Relaxed structures from a DFT study of Au on Ge's site in GeO2 (P3121)

They can include metastable forms and reference structures, such as a clean host or a free molecule. Learned potentials proposed many of the starting structures, and made any amorphous part.

A periodic cell (1 Au, 23 Ge and 48 O atoms, charge +3, net moment 4 μB), relaxed in DD-RSH-CAM with forces of up to 0.23 eV/Å left:
72
Lattice="-4.9875 -8.6387 0 -9.9751 0 0 0 0 -11.3487" pbc="T T T"
Ge -8.721 -6.306 -11.333
Ge -11.055 -2.024 -11.253
O -6.487 -0.472 -11.334
O -4.164 -4.566 -10.868
O -1.761 -0.523 -10.77
O -9.306 -4.823 -10.74
O -8.853 -7.479 -10.063
O -6.237 -2.992 -10.091
O -11.164 -3.045 -9.881
O -14.001 -8.355 -9.631
Ge -7.719 -8.633 -9.453
Ge -5.213 -4.281 -9.525
Au -6.265 -0.002 -9.47
Ge -10.221 -4.379 -9.357
O -6.145 -5.624 -9.038
O -9.265 -0.667 -9.001
O -3.84 -1.192 -8.887
O -11.213 -5.673 -8.811
O -4.317 -3.809 -8.152
O -6.785 -8.094 -8.12
O -9.117 -3.972 -8.093
O -11.529 -8.225 -7.654
Ge -6.07 -6.611 -7.63
Ge -3.715 -2.318 -7.58
Ge -11.097 -6.601 -7.352
O -4.463 -6.808 -7.079
O -2.093 -2.525 -7.069
O -9.426 -6.702 -6.963
Ge -8.682 -3.263 -6.634
O -7.03 -2.912 -6.598
O -6.898 -5.947 -6.255
O -4.562 -1.698 -6.225
O -12.01 -5.896 -6.098
O -9.579 -1.923 -6.108
Ge -8.46 -6.254 -5.66
Ge -3.657 -6.255 -5.668
Ge -1.274 -1.942 -5.692
Ge -6.082 -1.958 -5.506
O -9.071 -4.551 -5.295
O -1.756 -0.393 -5.169
O -4.26 -4.763 -5.051
O -6.811 -0.487 -5.069
O -13.796 -7.353 -4.358
O -11.357 -3.08 -4.385
O -8.599 -7.234 -4.274
O -5.959 -2.868 -4.036
Ge -10.233 -4.255 -3.891
Ge -12.806 -8.626 -3.779
Ge -7.672 -8.61 -3.794
Ge -5.228 -4.36 -3.724
O -10.961 -5.748 -3.564
O -3.608 -1.35 -3.306
O -6.351 -5.515 -3.181
O -8.805 -1.265 -3.195
O -11.823 -8.109 -2.473
O -9.302 -3.87 -2.525
O -6.745 -8.202 -2.413
O -4.085 -4.038 -2.282
Ge -11.08 -6.629 -2.087
Ge -6.262 -6.657 -1.879
Ge -8.692 -2.39 -1.911
Ge -3.461 -2.342 -1.936
O -7.067 -2.798 -1.488
O -4.598 -6.676 -1.428
O -9.59 -6.936 -1.325
O -1.924 -2.649 -1.293
O -12.023 -5.676 -0.985
Ge -3.696 -5.325 -0.95
O -4.483 -1.854 -0.665
O -7.105 -6.085 -0.511
O -9.443 -1.835 -0.472
Ge -6.092 -2.213 -0.25

A periodic cell (1 Au, 23 Ge and 48 O atoms, charge +2, net moment 1 μB), relaxed in DD-RSH-CAM with forces of up to 0.23 eV/Å left:
72
Lattice="-4.9875 -8.6387 0 -9.9751 0 0 0 0 -11.3487" pbc="T T T"
Ge -8.671 -6.294 -11.334
Ge -11.048 -2.044 -11.278
O -9.281 -4.812 -10.755
O -4.109 -4.599 -10.845
O -1.71 -0.527 -10.781
O -8.762 -7.427 -10.052
O -6.202 -2.913 -10.124
O -11.168 -3.076 -9.908
Ge -5.216 -4.202 -9.575
Ge -7.681 -8.626 -9.474
Au -11.692 -8.547 -9.509
Ge -10.21 -4.395 -9.376
O -9.111 -0.088 -9.243
O -6.15 -5.553 -9.075
O -3.748 -1.207 -8.9
O -11.199 -5.674 -8.821
O -9.417 -1.133 -8.839
O -6.73 -8.064 -8.153
O -4.309 -3.798 -8.176
O -9.118 -4.019 -8.083
Ge -6.076 -6.55 -7.677
O -11.821 -8.134 -7.632
Ge -3.687 -2.319 -7.599
Ge -11.158 -6.612 -7.362
O -4.489 -6.725 -7.073
O -2.083 -2.56 -7.039
O -9.506 -6.833 -6.924
Ge -8.668 -3.306 -6.629
O -7.02 -2.942 -6.601
O -6.975 -5.91 -6.336
O -4.557 -1.693 -6.254
O -12.009 -5.799 -6.11
O -9.56 -1.971 -6.082
Ge -8.501 -6.292 -5.695
Ge -3.643 -6.206 -5.676
Ge -1.257 -1.979 -5.669
Ge -6.07 -1.964 -5.53
O -9.08 -4.59 -5.311
O -1.726 -0.423 -5.156
O -6.805 -0.499 -5.103
O -4.264 -4.733 -5.033
O -13.756 -7.336 -4.387
O -11.337 -3.098 -4.354
O -8.564 -7.247 -4.286
O -5.957 -2.849 -4.045
Ge -10.193 -4.258 -3.868
Ge -12.776 -8.617 -3.805
Ge -7.65 -8.622 -3.792
Ge -5.221 -4.332 -3.697
O -10.927 -5.741 -3.531
O -3.595 -1.35 -3.3
O -6.339 -5.512 -3.206
O -8.78 -1.232 -3.184
O -9.202 -3.844 -2.561
O -11.737 -8.122 -2.541
O -6.716 -8.192 -2.422
O -4.081 -4.022 -2.272
Ge -11.044 -6.654 -2.064
Ge -6.236 -6.642 -1.899
Ge -8.601 -2.366 -1.905
Ge -3.489 -2.316 -1.9
O -4.569 -6.664 -1.468
O -6.985 -2.754 -1.481
O -9.527 -6.908 -1.343
O -1.936 -2.663 -1.304
O -12.005 -5.692 -0.987
Ge -3.676 -5.319 -0.951
O -4.457 -1.808 -0.626
O -7.062 -6.057 -0.53
O -9.443 -1.877 -0.49
Ge -6.129 -1.957 -0.223
O -6.744 -0.399 -0.022

A periodic cell (1 Au, 23 Ge and 48 O atoms, charge +4, net moment 1 μB), relaxed in DD-RSH-CAM with forces of up to 0.67 eV/Å left:
72
Lattice="-4.9875 -8.6387 0 -9.9751 0 0 0 0 -11.3487" pbc="T T T"
Ge -8.9 -6.349 -11.333
Ge -1.137 -1.946 -11.309
O -4.282 -4.476 -10.891
O -1.851 -0.459 -10.796
O -9.358 -4.858 -10.682
O -9.162 -7.647 -10.045
O -6.183 -2.818 -10.023
O -11.149 -2.938 -9.908
Au -11.041 -8.409 -9.623
Ge -5.255 -4.2 -9.482
O -8.457 -1.339 -9.522
Ge -2.799 -0.053 -9.431
Ge -10.253 -4.275 -9.33
O -8.064 -0.305 -9.146
O -6.264 -5.495 -9.016
O -3.808 -1.298 -8.861
O -11.261 -5.546 -8.766
O -6.901 -7.992 -8.165
O -4.293 -3.864 -8.113
O -9.13 -3.829 -8.102
O -11.087 -8.13 -7.788
Ge -6.126 -6.541 -7.654
Ge -3.67 -2.388 -7.522
Ge -11.023 -6.467 -7.327
O -4.497 -6.796 -7.192
O -2.034 -2.554 -7.05
O -9.362 -6.411 -6.947
Ge -8.67 -3.216 -6.598
O -7.008 -2.904 -6.622
O -6.837 -5.946 -6.181
O -4.507 -1.766 -6.167
O -12.064 -6.011 -6.079
O -9.547 -1.851 -6.098
Ge -3.74 -6.32 -5.72
Ge -1.24 -1.904 -5.678
Ge -8.411 -6.172 -5.582
Ge -6.05 -2.003 -5.487
O -9.005 -4.462 -5.208
O -1.782 -0.361 -5.202
O -6.766 -0.503 -5.119
O -4.309 -4.849 -5.018
O -13.912 -7.491 -4.484
O -11.328 -3.019 -4.355
O -8.643 -7.227 -4.269
O -6.015 -2.93 -4.025
Ge -7.85 -0.035 -3.875
Ge -7.709 -8.616 -3.823
Ge -10.221 -4.195 -3.838
Ge -5.286 -4.427 -3.701
O -10.981 -5.691 -3.576
O -3.641 -1.375 -3.378
O -8.75 -1.37 -3.273
O -6.437 -5.524 -3.085
O -11.948 -8.067 -2.542
O -6.795 -8.238 -2.421
O -9.365 -3.869 -2.41
O -4.135 -4.047 -2.284
Ge -11.202 -6.6 -2.136
Ge -3.491 -2.347 -1.996
Ge -8.704 -2.37 -1.895
Ge -6.355 -6.708 -1.814
O -7.112 -2.816 -1.385
O -9.763 -6.997 -1.296
O -4.702 -6.682 -1.336
O -1.967 -2.637 -1.314
O -12.12 -5.674 -0.986
Ge -3.793 -5.31 -0.93
O -4.494 -1.773 -0.743
O -9.505 -1.698 -0.525
O -7.255 -6.278 -0.412
Ge -6.059 -2.18 -0.248
O -6.45 -0.371 -0.092

A periodic cell (1 Au, 23 Ge and 48 O atoms, charge +4, net moment 3 μB), relaxed in DD-RSH-CAM with forces of up to 0.29 eV/Å left:
72
Lattice="-4.9875 -8.6387 0 -9.9751 0 0 0 0 -11.3487" pbc="T T T"
Ge -8.902 -6.351 -11.33
Ge -1.138 -1.955 -11.324
O -4.301 -4.468 -10.905
O -1.849 -0.464 -10.808
O -9.357 -4.866 -10.669
O -9.155 -7.649 -10.04
O -6.202 -2.813 -10.025
O -11.148 -2.94 -9.916
Au -11.025 -8.418 -9.603
Ge -5.264 -4.194 -9.491
O -8.503 -1.294 -9.46
Ge -2.787 -0.058 -9.44
Ge -10.257 -4.276 -9.326
O -8.088 -0.254 -9.122
O -6.259 -5.5 -9.023
O -3.8 -1.305 -8.875
O -11.269 -5.547 -8.755
O -6.897 -7.991 -8.172
O -4.294 -3.862 -8.128
O -9.142 -3.837 -8.092
O -11.05 -8.132 -7.773
Ge -6.122 -6.541 -7.659
Ge -3.667 -2.391 -7.533
Ge -11.017 -6.464 -7.316
O -4.496 -6.806 -7.188
O -2.034 -2.558 -7.049
O -9.355 -6.408 -6.941
Ge -8.67 -3.214 -6.597
O -7.008 -2.907 -6.617
O -6.831 -5.932 -6.191
O -4.507 -1.766 -6.181
O -12.063 -6.02 -6.069
O -9.551 -1.851 -6.1
Ge -3.742 -6.328 -5.717
Ge -1.244 -1.911 -5.675
Ge -8.401 -6.161 -5.58
Ge -6.045 -1.999 -5.493
O -9.01 -4.46 -5.208
O -1.779 -0.366 -5.199
O -6.761 -0.498 -5.121
O -4.315 -4.858 -5.022
O -13.911 -7.493 -4.476
O -11.333 -3.028 -4.354
O -8.62 -7.214 -4.263
O -5.997 -2.92 -4.025
Ge -7.849 -0.041 -3.875
Ge -7.7 -8.611 -3.821
Ge -10.228 -4.206 -3.835
Ge -5.291 -4.428 -3.708
O -10.979 -5.704 -3.574
O -3.642 -1.365 -3.378
O -8.754 -1.379 -3.292
O -6.438 -5.522 -3.083
O -11.953 -8.077 -2.534
O -6.79 -8.24 -2.415
O -9.346 -3.884 -2.42
O -4.138 -4.044 -2.291
Ge -11.208 -6.608 -2.131
Ge -3.496 -2.348 -2.005
Ge -8.704 -2.377 -1.909
Ge -6.356 -6.706 -1.812
O -7.107 -2.8 -1.4
O -9.765 -6.991 -1.295
O -4.702 -6.673 -1.338
O -1.973 -2.651 -1.323
O -12.122 -5.672 -0.986
Ge -3.793 -5.302 -0.932
O -4.491 -1.777 -0.737
O -9.514 -1.707 -0.552
O -7.257 -6.284 -0.41
Ge -6.061 -2.174 -0.253
O -6.446 -0.374 -0.074

A periodic cell (24 Ge and 48 O atoms), relaxed in HSE06 with forces of up to 0.18 eV/Å left:
72
Lattice="-4.9875 -8.6387 0 -9.9751 0 0 0 0 -11.3487" pbc="T T T"
Ge -8.636 -6.268 -11.341
Ge -3.645 -6.264 -11.346
Ge -1.158 -1.952 -11.339
Ge -6.141 -1.943 -11.345
O -9.246 -4.728 -10.82
O -4.254 -4.731 -10.815
O -6.742 -0.399 -10.823
O -1.78 -0.413 -10.829
O -13.746 -7.332 -9.969
O -8.761 -7.322 -9.959
O -11.259 -3.011 -9.964
O -6.27 -3.016 -9.978
Ge -5.25 -4.315 -9.451
Ge -12.715 -8.629 -9.447
Ge -7.743 -8.635 -9.449
Ge -10.234 -4.312 -9.447
O -11.252 -5.618 -8.926
O -6.274 -5.617 -8.929
O -8.729 -1.309 -8.931
O -3.784 -1.293 -8.928
O -11.728 -8.224 -8.073
O -6.736 -8.226 -8.089
O -9.248 -3.901 -8.075
O -4.272 -3.893 -8.075
Ge -11.117 -6.685 -7.555
Ge -6.129 -6.687 -7.562
Ge -8.619 -2.37 -7.55
Ge -3.646 -2.36 -7.558
O -4.486 -6.911 -7.051
O -9.479 -6.919 -7.031
O -6.999 -2.642 -7.002
O -2.006 -2.596 -7.043
O -6.98 -6.061 -6.178
O -11.971 -6.033 -6.184
O -9.489 -1.695 -6.199
O -4.5 -1.71 -6.186
Ge -8.621 -6.281 -5.656
Ge -3.637 -6.271 -5.671
Ge -6.132 -1.964 -5.651
Ge -1.147 -1.952 -5.674
O -9.218 -4.739 -5.132
O -4.252 -4.737 -5.14
O -6.755 -0.426 -5.144
O -1.763 -0.42 -5.141
O -8.771 -7.352 -4.289
O -13.754 -7.341 -4.305
O -11.253 -3.028 -4.311
O -6.252 -3.013 -4.269
Ge -10.229 -4.322 -3.776
Ge -5.244 -4.335 -3.768
Ge -7.749 -0.005 -3.777
Ge -2.758 -0.015 -3.771
O -11.248 -5.633 -3.271
O -6.268 -5.64 -3.262
O -8.774 -1.307 -3.258
O -3.768 -1.332 -3.265
O -11.754 -8.223 -2.401
O -6.763 -8.235 -2.395
O -9.259 -3.901 -2.391
O -4.262 -3.926 -2.384
Ge -11.129 -6.686 -1.888
Ge -6.143 -6.698 -1.881
Ge -8.641 -2.363 -1.879
Ge -3.644 -2.382 -1.882
O -9.494 -6.925 -1.357
O -4.502 -6.922 -1.359
O -7 -2.59 -1.365
O -2.008 -2.615 -1.357
O -11.988 -6.022 -0.527
O -6.998 -6.038 -0.517
O -9.492 -1.705 -0.51
O -4.501 -1.713 -0.522

A periodic cell (24 Ge and 48 O atoms), relaxed in DD-RSH-CAM with forces of up to 0.18 eV/Å left:
72
Lattice="-4.9875 -8.6387 0 -9.9751 0 0 0 0 -11.3487" pbc="T T T"
Ge -8.65 -6.294 -11.337
Ge -3.645 -6.301 -11.33
Ge -6.142 -1.971 -11.339
Ge -1.165 -1.978 -11.334
O -9.253 -4.788 -10.784
O -4.234 -4.795 -10.759
O -6.743 -0.469 -10.779
O -1.784 -0.476 -10.789
O -13.7 -7.38 -9.993
O -8.725 -7.357 -9.984
O -6.218 -3.059 -10.012
O -11.222 -3.044 -9.989
Ge -10.222 -4.323 -9.444
Ge -5.222 -4.33 -9.436
Ge -7.709 -0.011 -9.434
Ge -2.741 -0.004 -9.442
O -11.214 -5.605 -8.888
O -6.229 -5.603 -8.886
O -8.685 -1.306 -8.885
O -3.745 -1.277 -8.887
O -11.72 -8.185 -8.099
O -6.746 -8.185 -8.112
O -9.252 -3.863 -8.102
O -4.269 -3.857 -8.092
Ge -6.138 -6.684 -7.552
Ge -11.125 -6.675 -7.547
Ge -8.626 -2.371 -7.538
Ge -3.66 -2.351 -7.548
O -9.52 -6.892 -6.989
O -4.529 -6.905 -7.009
O -7.044 -2.646 -6.954
O -2.053 -2.578 -7
O -12.015 -6.069 -6.207
O -7.02 -6.088 -6.202
O -9.531 -1.731 -6.225
O -4.55 -1.741 -6.211
Ge -3.648 -6.299 -5.663
Ge -1.155 -1.974 -5.666
Ge -8.627 -6.296 -5.647
Ge -6.145 -1.993 -5.641
O -9.214 -4.784 -5.097
O -4.258 -4.798 -5.104
O -6.766 -0.487 -5.109
O -1.753 -0.47 -5.103
O -13.716 -7.375 -4.325
O -8.721 -7.38 -4.314
O -11.21 -3.061 -4.336
O -6.207 -3.045 -4.287
Ge -10.209 -4.332 -3.772
Ge -5.22 -4.342 -3.756
Ge -7.736 -0.017 -3.772
Ge -2.732 -0.02 -3.766
O -11.202 -5.623 -3.237
O -6.221 -5.624 -3.215
O -8.736 -1.294 -3.218
O -3.721 -1.314 -3.235
O -11.754 -8.188 -2.432
O -6.761 -8.195 -2.416
O -9.261 -3.865 -2.417
O -4.247 -3.89 -2.412
Ge -11.137 -6.684 -1.887
Ge -6.152 -6.689 -1.867
Ge -8.652 -2.359 -1.871
Ge -3.648 -2.374 -1.886
O -9.537 -6.918 -1.32
O -4.55 -6.914 -1.304
O -7.043 -2.576 -1.322
O -2.046 -2.6 -1.322
O -12.027 -6.056 -0.56
O -4.539 -1.737 -0.559
O -7.046 -6.062 -0.542
O -9.534 -1.74 -0.536

A periodic cell (1 Au, 23 Ge and 48 O atoms, charge +5), relaxed in HSE06 with forces of up to 0.28 eV/Å left:
72
Lattice="-4.9875 -8.6387 0 -9.9751 0 0 0 0 -11.3487" pbc="T T T"
Ge -8.821 -6.257 -11.317
Ge -10.996 -1.892 -11.304
O -4.795 -4.315 -11.025
O -1.686 -0.345 -10.838
O -9.253 -4.74 -10.664
O -9.017 -7.634 -10.077
O -7.983 -0.312 -10.053
Au -10.855 -8.586 -9.996
O -11.134 -2.846 -9.866
O -6.385 -2.871 -9.784
Ge -2.694 -0.094 -9.447
Ge -10.234 -4.222 -9.312
Ge -5.447 -4.265 -9.2
O -8.473 -1.006 -9.239
O -3.728 -1.419 -9.01
O -6.322 -5.696 -8.933
O -11.329 -5.476 -8.852
O -11.391 -8.169 -8.205
O -9.066 -3.851 -8.078
O -6.862 -8.21 -8.03
O -4.245 -3.949 -8.039
Ge -6.156 -6.715 -7.498
Ge -11.106 -6.591 -7.526
Ge -3.633 -2.382 -7.544
O -4.492 -6.915 -7.101
O -9.416 -6.658 -7.09
O -2.006 -2.601 -7.006
Ge -8.707 -3.119 -6.585
O -7.015 -2.837 -6.621
O -4.503 -1.639 -6.245
O -11.989 -6.13 -6.123
O -6.934 -5.948 -6.129
O -9.563 -1.726 -6.06
Ge -13.644 -6.37 -5.665
Ge -8.59 -6.172 -5.677
Ge -1.279 -1.822 -5.633
Ge -6.04 -1.891 -5.501
O -9.192 -4.462 -5.277
O -1.882 -0.258 -5.216
O -4.217 -4.81 -5.061
O -6.665 -0.35 -5.041
O -13.906 -7.462 -4.337
O -8.812 -7.114 -4.24
O -11.4 -2.874 -4.227
O -5.99 -2.868 -4.042
Ge -7.81 -8.474 -3.825
Ge -5.287 -4.405 -3.791
Ge -10.337 -4.175 -3.82
Ge -12.773 -8.636 -3.747
O -11.264 -5.592 -3.483
O -8.588 -1.471 -3.282
O -3.839 -1.193 -3.307
O -6.418 -5.527 -3.153
O -6.844 -8.223 -2.398
O -9.366 -3.96 -2.412
O -12.027 -8.021 -2.296
O -4.16 -3.932 -2.255
Ge -11.265 -6.506 -1.998
Ge -3.458 -2.249 -2.04
Ge -8.587 -2.496 -1.899
Ge -6.325 -6.678 -1.834
O -7.001 -3.125 -1.411
O -9.728 -6.867 -1.298
O -4.647 -6.672 -1.34
O -1.998 -2.604 -1.249
Ge -3.839 -5.231 -0.909
O -12.148 -5.56 -0.748
O -9.363 -1.756 -0.526
O -4.511 -1.783 -0.496
O -5.651 -0.836 -0.48
O -7.161 -6.14 -0.409
Ge -5.963 -2.868 -0.113

A periodic cell (1 Au, 23 Ge and 48 O atoms, charge +4, net moment 3 μB), relaxed in HSE06 with forces of up to 0.24 eV/Å left:
72
Lattice="-4.9875 -8.6387 0 -9.9751 0 0 0 0 -11.3487" pbc="T T T"
Ge -11.053 -1.952 -11.335
O -9.365 -4.807 -10.768
O -4.203 -4.502 -10.838
O -1.776 -0.422 -10.847
O -9.087 -7.602 -10.04
O -6.257 -2.819 -10.022
O -11.183 -2.915 -9.884
Au -10.994 -8.417 -9.615
Ge -5.301 -4.206 -9.504
Ge -2.742 -0.081 -9.455
Ge -10.272 -4.293 -9.378
O -8.343 -0.019 -9.233
O -6.287 -5.567 -9.07
O -8.81 -1.097 -9.141
O -3.82 -1.318 -8.913
O -11.302 -5.602 -8.832
O -6.822 -8.101 -8.13
O -9.133 -3.989 -8.094
O -4.361 -3.901 -8.078
O -11.136 -8.177 -7.758
Ge -6.096 -6.583 -7.669
Ge -3.695 -2.403 -7.534
Ge -11.053 -6.426 -7.321
O -4.446 -6.835 -7.181
O -2.039 -2.608 -7.069
O -9.371 -6.609 -6.981
O -6.994 -2.903 -6.693
Ge -8.674 -3.223 -6.64
O -6.83 -5.947 -6.198
O -9.548 -1.825 -6.158
O -4.51 -1.683 -6.182
O -12.051 -5.909 -6.054
Ge -3.751 -6.258 -5.689
Ge -1.252 -1.912 -5.688
Ge -8.42 -6.216 -5.603
Ge -6.075 -1.972 -5.514
O -9.05 -4.504 -5.251
O -6.831 -0.448 -5.196
O -1.79 -0.341 -5.218
O -4.336 -4.738 -5.075
O -13.914 -7.381 -4.38
O -11.35 -3.017 -4.332
O -8.677 -7.225 -4.233
O -6.092 -2.893 -4.024
Ge -7.873 -0.025 -3.865
Ge -7.726 -8.635 -3.806
Ge -10.241 -4.222 -3.816
Ge -5.307 -4.388 -3.697
O -11.061 -5.711 -3.562
O -3.698 -1.394 -3.368
O -8.821 -1.376 -3.316
O -6.439 -5.557 -3.131
O -11.89 -8.175 -2.511
O -6.774 -8.296 -2.391
O -9.28 -3.932 -2.418
O -4.123 -4.064 -2.273
Ge -11.174 -6.665 -2.107
Ge -3.477 -2.352 -1.952
Ge -8.645 -2.386 -1.917
Ge -6.307 -6.733 -1.828
O -7.002 -2.753 -1.456
O -9.639 -7.014 -1.378
O -4.632 -6.753 -1.353
O -1.889 -2.668 -1.366
O -12.054 -5.727 -0.903
Ge -3.751 -5.353 -0.893
O -4.401 -1.79 -0.613
O -9.409 -1.727 -0.494
O -7.161 -6.214 -0.4
Ge -6.064 -2.042 -0.221
Ge -8.837 -6.32 -0.026
O -6.481 -0.287 -0.006

A periodic cell (1 Au, 23 Ge and 48 O atoms, charge +2, net moment 1 μB), relaxed in HSE06 with forces of up to 0.28 eV/Å left:
72
Lattice="-4.9875 -8.6387 0 -9.9751 0 0 0 0 -11.3487" pbc="T T T"
Ge -8.665 -6.275 -11.333
Ge -11.053 -2.012 -11.287
O -9.303 -4.757 -10.811
O -4.08 -4.577 -10.808
O -1.705 -0.459 -10.814
O -6.254 -2.904 -10.077
O -8.799 -7.383 -10.001
O -11.226 -3.041 -9.893
Ge -5.246 -4.214 -9.551
Ge -7.704 -8.622 -9.471
Au -11.839 -8.546 -9.508
Ge -10.243 -4.386 -9.397
O -9.003 -0.084 -9.248
O -6.194 -5.596 -9.088
O -11.25 -5.686 -8.86
O -9.35 -1.166 -8.899
O -3.789 -1.242 -8.949
O -6.719 -8.132 -8.113
O -9.097 -4.032 -8.117
O -4.33 -3.847 -8.117
Ge -6.064 -6.585 -7.663
O -11.814 -8.182 -7.598
Ge -3.679 -2.333 -7.603
Ge -11.137 -6.631 -7.381
O -4.434 -6.777 -7.117
O -2.034 -2.568 -7.085
O -9.445 -6.84 -6.983
Ge -8.657 -3.27 -6.66
O -6.984 -2.911 -6.692
O -6.911 -5.914 -6.271
O -4.499 -1.657 -6.22
O -11.963 -5.783 -6.104
O -9.523 -1.891 -6.105
Ge -8.488 -6.286 -5.689
Ge -3.622 -6.202 -5.69
Ge -1.244 -1.938 -5.688
Ge -6.06 -1.941 -5.55
O -9.076 -4.562 -5.305
O -1.736 -0.358 -5.189
O -4.257 -4.69 -5.086
O -6.795 -0.451 -5.127
O -13.799 -7.313 -4.359
O -8.629 -7.231 -4.251
O -11.357 -3.051 -4.339
O -6.034 -2.863 -4.052
Ge -12.794 -8.619 -3.804
Ge -7.681 -8.621 -3.789
Ge -10.218 -4.245 -3.849
Ge -5.239 -4.347 -3.723
O -11.001 -5.736 -3.533
O -3.657 -1.366 -3.332
O -6.352 -5.56 -3.225
O -8.816 -1.264 -3.21
O -11.727 -8.169 -2.52
O -9.218 -3.895 -2.502
O -6.72 -8.253 -2.39
O -4.086 -4.045 -2.273
Ge -11.035 -6.674 -2.049
Ge -6.221 -6.68 -1.879
Ge -8.593 -2.381 -1.889
Ge -3.498 -2.319 -1.9
O -6.958 -2.786 -1.471
O -9.473 -6.944 -1.375
O -4.53 -6.739 -1.436
O -1.904 -2.663 -1.349
O -11.964 -5.709 -0.907
Ge -3.662 -5.349 -0.916
O -4.435 -1.772 -0.585
O -7.019 -6.042 -0.491
O -9.408 -1.833 -0.451
Ge -6.135 -1.934 -0.192
O -6.785 -0.356 -0.044

A periodic cell (1 Au, 23 Ge and 48 O atoms, net moment 1 μB), relaxed in HSE06:
72
Lattice="-4.9875 -8.6387 0 -9.9751 0 0 0 0 -11.3487" pbc="T T T"
Ge -8.62 -6.291 -11.347
Ge -11.142 -2.027 -11.335
O -6.363 -0.163 -10.865
O -9.288 -4.78 -10.821
O -1.75 -0.473 -10.836
O -4.26 -4.921 -10.748
O -13.999 -7.912 -10.644
O -8.691 -7.335 -9.962
O -11.369 -3.128 -9.996
O -6.214 -2.945 -10.021
Ge -10.28 -4.371 -9.451
Ge -5.266 -4.307 -9.476
Ge -2.686 -0.002 -9.451
Au -12.603 -8.523 -9.412
O -11.188 -5.733 -8.854
O -6.352 -5.541 -8.903
O -3.703 -1.309 -8.945
O -9 -0.785 -8.409
O -9.233 -3.737 -8.206
O -6.701 -8.189 -8.078
O -4.275 -3.884 -8.105
O -11.283 -8.492 -7.953
Ge -6.112 -6.638 -7.569
Ge -3.629 -2.367 -7.574
Ge -10.946 -6.829 -7.498
Ge -8.686 -2.279 -7.462
O -4.421 -6.805 -7.172
O -7.026 -2.57 -7.069
O -9.281 -6.817 -7.031
O -2.003 -2.636 -7.009
O -11.883 -6.179 -6.17
O -4.486 -1.701 -6.211
O -6.859 -6.025 -6.115
O -9.504 -1.834 -6.002
Ge -13.558 -6.289 -5.727
Ge -6.132 -1.922 -5.712
Ge -8.511 -6.201 -5.602
Ge -1.207 -2.001 -5.597
O -4.166 -4.747 -5.169
O -9.201 -4.686 -5.119
O -6.79 -0.429 -5.136
O -1.799 -0.436 -5.149
O -13.815 -7.388 -4.401
O -6.239 -3.019 -4.369
O -8.756 -7.302 -4.277
O -11.307 -3.065 -4.229
Ge -5.229 -4.328 -3.851
Ge -7.764 -8.634 -3.779
Ge -7.795 -0.001 -3.778
Ge -10.191 -4.305 -3.73
O -6.369 -5.552 -3.359
O -3.787 -1.312 -3.284
O -11.206 -5.614 -3.224
O -8.828 -1.259 -3.168
O -11.775 -8.201 -2.429
O -6.777 -8.194 -2.419
O -9.152 -3.896 -2.394
O -4.274 -3.913 -2.45
Ge -6.198 -6.616 -1.992
Ge -11.128 -6.695 -1.863
Ge -3.59 -2.406 -1.945
Ge -8.601 -2.347 -1.825
O -4.508 -6.702 -1.654
O -1.942 -2.62 -1.433
O -6.933 -2.433 -1.352
O -9.491 -6.966 -1.347
O -6.999 -6.01 -0.566
O -12.025 -6.068 -0.509
O -4.362 -1.764 -0.523
O -9.459 -1.884 -0.388
Ge -3.722 -6.411 -0.132
Ge -6.009 -1.834 -0.003

A periodic cell (1 Au, 23 Ge and 48 O atoms, charge +1, net moment 2 μB), relaxed in HSE06 with forces of up to 0.21 eV/Å left:
72
Lattice="-4.9875 -8.6387 0 -9.9751 0 0 0 0 -11.3487" pbc="T T T"
Ge -8.616 -6.285 -11.339
O -6.344 -0.193 -10.911
O -9.273 -4.762 -10.831
O -1.723 -0.446 -10.829
O -4.242 -4.887 -10.706
O -13.975 -7.83 -10.53
O -8.706 -7.335 -9.961
O -11.343 -3.092 -10.006
O -6.219 -2.935 -10.023
Au -12.558 -8.618 -9.463
Ge -7.681 -8.637 -9.454
Ge -10.27 -4.345 -9.47
Ge -5.284 -4.29 -9.434
O -11.199 -5.706 -8.886
O -6.355 -5.546 -8.903
O -3.721 -1.297 -8.943
O -8.983 -0.79 -8.404
O -9.231 -3.739 -8.202
O -6.698 -8.194 -8.085
O -4.279 -3.872 -8.084
O -11.34 -8.452 -7.997
Ge -6.126 -6.644 -7.561
Ge -3.625 -2.35 -7.567
Ge -10.961 -6.76 -7.514
Ge -8.679 -2.306 -7.429
O -4.432 -6.811 -7.171
O -7.01 -2.557 -7.07
O -9.31 -6.837 -7.035
O -1.997 -2.624 -7.016
O -11.904 -6.176 -6.179
O -4.49 -1.68 -6.212
O -6.883 -6.031 -6.115
O -9.505 -1.81 -6.001
Ge -13.581 -6.289 -5.722
Ge -6.122 -1.934 -5.689
Ge -8.534 -6.213 -5.601
Ge -1.214 -1.99 -5.596
O -4.176 -4.745 -5.164
O -1.805 -0.424 -5.156
O -9.213 -4.689 -5.128
O -6.787 -0.431 -5.143
O -13.813 -7.382 -4.388
O -8.773 -7.308 -4.271
O -6.238 -3.03 -4.348
O -11.309 -3.056 -4.231
Ge -5.223 -4.338 -3.833
Ge -7.788 0 -3.784
Ge -2.788 -0.003 -3.786
Ge -10.193 -4.296 -3.734
O -6.348 -5.574 -3.335
O -3.785 -1.333 -3.292
O -11.208 -5.607 -3.225
O -8.822 -1.258 -3.18
O -11.778 -8.202 -2.422
O -6.789 -8.219 -2.417
O -9.159 -3.892 -2.389
O -4.256 -3.944 -2.426
Ge -6.218 -6.647 -1.976
Ge -3.554 -2.426 -1.961
Ge -11.102 -6.701 -1.885
Ge -8.596 -2.344 -1.84
O -4.525 -6.808 -1.583
O -1.909 -2.625 -1.44
O -6.921 -2.459 -1.379
O -9.48 -6.97 -1.341
O -11.998 -6.08 -0.502
O -6.987 -6.022 -0.546
O -4.327 -1.788 -0.529
O -9.433 -1.813 -0.4
Ge -3.699 -6.299 -0.163
Ge -11.123 -1.997 -0.001
Ge -5.975 -1.887 -0.048
